First-principles data

HSEsol gives monoclinic B3HLiNaO8Si in #14 a bulk modulus K of 57 GPa.

revPBE+D3 gives perovskite KZnF3 in Pm-3m an electronic contribution to the dielectric constant of 2.35. In experiments on KZnF3 (Pm-3m), the electronic permittivity is 2.17 (single crystal, infrared reflectivity at room temperature).